Simulation summary

GdMoN2S [Cmcm, #63] by PBE -> theoretical bandgap 0.00 eV
Ca3Cr2Si3O12 [Ia-3d] by r2SCAN+U -> elastic shear modulus 95.5 GPa, E-modulus 239 GPa; vs measured: shear modulus 92 GPa (uvarovite, garnet, single crystal, 298 K)
ordered Sr0.5Ca0.5F2 [P4/mmm, #123], compare: mixture by RPBE against the same mixture -> ΔE_RPBE vs. competing-phase mixture 14 meV per atom
NaMnSnS4 [P2/m] by PBE -> formation energy per atom -0.65 eV atom⁻¹
Ni3Sn-type lanthanum trialuminide by PBE -> formation energy per atom -0.45 eV atom⁻¹; vs measured: formation enthalpy -176 kJ/mol (powder, direct calorimetry)
Na2ZrCl6 [P321] by diffusion Monte Carlo on cohesion (with LDA's fixed nodes) -> DMC atomization energy per atom 3.97 eV atom⁻¹
Ni2O(OH)3 [C2/m, #12] by r²SCAN -> formation energy per atom -1.06 eV atom⁻¹
CdCl2-type cadmium dibromide [R-3m, #166] by HSE06 -> theoretical lowest direct bandgap 4.21 eV; vs measured: optical gap 4.96 eV (lowest exciton absorption band)
cubic Ca2Sn [Fm-3m] by HSE06 -> theoretical lowest direct bandgap 1.22 eV; vs measured: Ca2Sn (Pnma): band gap 0.9 eV (298 K)
RbAu2IBr6 [P1, #1] by r2SCAN+rVV10 -> formation energy per atom -0.52 eV atom⁻¹
BiSF [P63/mmc, #194] by r²SCAN -> volume per atom 21.7 Å³/atom
NaReO4 (sodium rhenate(VII)) [I41/amd, #141] by HSE06 -> volume per atom 16.0 Å³/atom
AsHBr2 [P21, #4] by r2SCAN+D4 -> D_calc 3.99 g/cm³
RbKGe2Cl6 [Pc], gap: HSE06 by the Bethe-Salpeter equation (on r2SCAN's bands, from HSE06's gap) -> first optically allowed excitonic transition energy (using the HSE06 bandgap) 2.96 eV
kosmochlor (NaCrSi2O6) by constrained RPA (on PBEsol's bands without spin) -> U_cRPA (frontier d bands) 4.3 eV, on-site exchange interaction J of the frontier d bands in the constrained random-phase approximation 0.48 eV, U_cRPA/W for the frontier d states 8.17, energy needed to transfer an electron from one ion to another, normalized by its orbitals' broadening from hopping 9.38
mu-Nb7Ni6 by PBE -> elastic shear modulus 85.4 GPa, E-modulus 224 GPa